Simulation summary

Formula & Symmetry & System & Method & Result & experiment \\
\hline
monoclinic Pt$_3$Co$_5$Si$_8$ & Cm & - & GGA-PBE & formation energy -0.60 eV/atom & - \\
cubic TlPbBr$_3$ & Pm$\bar{3}$m & - & GGA-PBE & bulk modulus 19 GPa & - \\
orthorhombic K$_2$PbO$_3$ (potassium metaplumbate) & Cmc2$_1$ & - & GGA-PBE & density 4.772 g/cm³; mean distance to the nearest neighbour 2.319 Å; lattice constant a 10.81 Å; lattice constant b 7.062 Å; lattice constant c 6.081 Å; mean distance from the K site to its 6 nearest neighbours 2.873 Å & a = 10.64, b = 7.09, c = 5.98 Å (on the paper's own axes) \\
GaAl3PAs3 & R3m & +2% biaxial strain in the (0001) plane & PET-MAD-S 1.6 (machine-learned potential) & energy relative to the unstrained cell 8.689 meV/atom; mean in-plane stress, positive in tension 3.014 GPa & - \\
monoclinic InGa$_2$Al$_3$P$_6$ & Cm & uniaxially strained by +0.8% along [001] & GFN1-xTB (tight binding) & energy relative to the unstrained cell 0.293 meV/atom; uniaxial stress, positive in tension 0.531 GPa & - \\
WMoSe$_3$Te & - & freestanding sheet, uniaxial strain of +1.5% in the sheet plane, transverse to the shortest primitive vector, no Poisson relaxation & RPBE & hole mass (harmonic mean over directions) 0.542 m_e & - \\
orthorhombic Mg$_2$La & Immm & - & r²SCAN & density 3.731 g/cm³; mean distance to the nearest neighbour 3.227 Å; lattice constant a 3.421 Å; lattice constant b 3.468 Å; lattice constant c 14.07 Å; shortest distance from Mg to another atom 3.131 Å & Mg2La (Fd-3m): density 3.677 g/cm³ \\
rhombohedral Li$_8$GeO$_6$ & R$\bar{3}$ & - & rigid-ion Morse (force field) & volume 8.3 Å³/atom & Li8GeO6 (P63cm): volume 9.37 Å³/atom (diffraction) \\